- EuMg<sub>2</sub>F<sub>6</sub> [P4/mmm, no. 123]: r2SCAN+U, with Eu²⁺ and U = 5 eV lowest-lying empty 4f level position calculated with r2SCAN + Hubbard U 14.8 eV, top of the occupied 4f states (r2SCAN+U) 3.9 eV
- EuAuP [P6<sub>3</sub>/mmc, no. 194]: r2SCAN bulk modulus K 77 GPa
- La<sub>5</sub>NiPb<sub>2</sub> [I4/mcm, no. 140]: r2SCAN largest site-resolved magnetic moment 0.35 Bohr magnetons, magnetization 0.03 T, magnitude of the spin polarization at the Fermi level 65 %, lowest energy among non-FM spin configurations, referenced to FM 74 meV per magnetic atom
- dirubidium hexafluoromanganate [P-3m1, no. 164]: PBE E<sub>form</sub> -2.7 eV/atom
- Li<sub>2</sub>MnOSe [Imma, no. 74]: r2SCAN calculated smallest direct band-gap energy E<sub>g</sub>,dir 1.28 eV
- PdTlPb6 [I4/m]: r2SCAN V/N 29 Å³ per atom
- LiNbBr<sub>6</sub> [R-3, no. 148]: r2SCAN+D4 net spin moment 0.0 μB per atom
- Zr8Ti [P-62m]: r2SCAN net spin moment 0.0 μB per atom
- Mg<sub>3</sub>CoO<sub>4</sub> [R-3m, no. 166]: r2SCAN+U density 4.33 g/cm^3, energy relative to the most stable decomposition products 6 meV per atom
- Ru5Si3 [Pbam]: r2SCAN density 9.52 g/cm^3, energy relative to the most stable decomposition products 38 meV per atom, crystal binding energy relative to isolated atoms 6.14 eV/atom, DOS at E<sub>F</sub> 0.66 per eV per atom
- L21 ErCu₂In: r2SCAN V/N 17 Å³ per atom; vs expt.: volume = 17.58 Å³/atom (diffraction)
- TaGa<sub>4</sub> [Im-3m, no. 229]: r2SCAN net spin moment 0.0 μB per atom
- CaLu<sub>2</sub>HfO<sub>6</sub> [R3, no. 146]: HSE06 calculated E<sub>gap</sub> 6.1 eV
- Na<sub>3</sub>Cu<sub>7</sub>S<sub>7</sub> [P-6m2, no. 187]: r2SCAN density 4.20 g/cm^3, energy relative to the most stable decomposition products 21 meV per atom, crystal binding energy relative to isolated atoms 3.59 eV/atom, DOS at E<sub>F</sub> 0.66 per eV per atom
- LiAlV<sub>4</sub>O<sub>6</sub> [P-31m, no. 162]: r2SCAN+U net spin moment 0.0 μB per atom
- NaCuF4 [Cmc21]: r2SCAN net spin moment 0.0 μB per atom